Calculated properties

DFT-PBEsol predicts that CSn7 (#215) has a volume of 29.2 Å³/atom. DFT-PBE gives Mn2PtNi (Cmmm) a net moment of 2.15 μB/atom. DFT-PBEsol gives a 2D slab of tungsten(IV) telluride (WTe2) an electron affinity of 3.54 eV. PET-OMat-S (machine-learned potential) gives CdSnP2 (P3m1) (remark: without LO-TO splitting) a top optical phonon of 309 cm-1. SCAN predicts that the (1 1 0) surface of aluminium nitride (AlN) (#216) (t_film = 9.3 Å) has an ionization energy of 5.91 eV. As measured, AlN (P63mc) has an ionisation energy of 9.5 eV (air-exposed epitaxial film, unchanged after sputter and anneal, synchrotron ARUPS). hybrid DFT (HSE06) gives an ordered InP0.5As0.5(1 0 0) slab (#31) (t_film = 8.6 Å) a computed band gap of 1.64 eV. DFT (LDA) gives a 2D slab of diantimony trisulfide (Sb2S3) (#12) (2 ML) an ionization energy of 6.04 eV. DFT-PBEsol predicts that Ti2CSn MAX phase ((0001) biaxial strain ε∥ = +1.6%, ordered-cell indexing) has a lattice constant a of 3.190 Å and a lattice constant c of 13.51 Å. Measurements on unstrained Ti2CSn (P63/mmc) find a = 3.163, c = 13.675 Å. LAK gives the (11-20) surface of Pb2SnSSe2 (P3m1) (8.6 Å film) (remark: doubtful: it includes the strain energy of another functional's geometry) a surface energy of 0.14 J/m2. DFT-PBE gives Cu4O3 (#141) a lattice constant a of 5.942 Å and a lattice constant c of 9.855 Å. When it is measured, a = 5.84, c = 9.93 Å (paramelaconite, tetragonal). WC gives a neutral N monovacancy (next to 3 In and 3 Sc) in ordered Sc0.5In0.5N (#166) (supercell size: 32 atoms) a computed widest gap near the Fermi level of 0.746 eV and a computed gap between filled and empty levels of 0.000 eV. DFT-PBE gives a neutral Au monovacancy in NiAs-type SnAu (32-atom supercell, Au-rich conditions) a defect formation energy of 0.63 eV. PBE+D3(BJ) gives a neutral Sb monovacancy (site 2 of 3) in BiSb7 (#160) (supercell size: 32 atoms) a computed gap between filled and empty levels of 0.000 eV. DFT (r2SCAN) predicts that ordered Bi2Te0.5Se0.5 (#164) (remark: doubtful: it includes the strain energy of another functional's geometry) has an energy of formation of -0.12 eV/atom. PET-OMat-S+D3(BJ) (machine-learned potential) gives HfSn3S4Se4 (Pm) an energy of formation of -0.69 eV/atom. PET-OMAD-S (machine-learned potential) gives ordered Sc0.6Al0.1Ga0.3N (#38) a shear modulus (Hill average) of 152.9 GPa, a Young's modulus (Hill average) of 369.6 GPa, a highest zone-centre vibration of the computed cell of 715.3 cm⁻¹, an energy of mixing from Sc3Ga2N5 and Sc3Al2N5 in the I4/mmm structure of 1.135 meV/atom, a Poisson's ratio (Hill average) of 0.208 and a longitudinal speed of sound in a polycrystal of 9.001 km/s.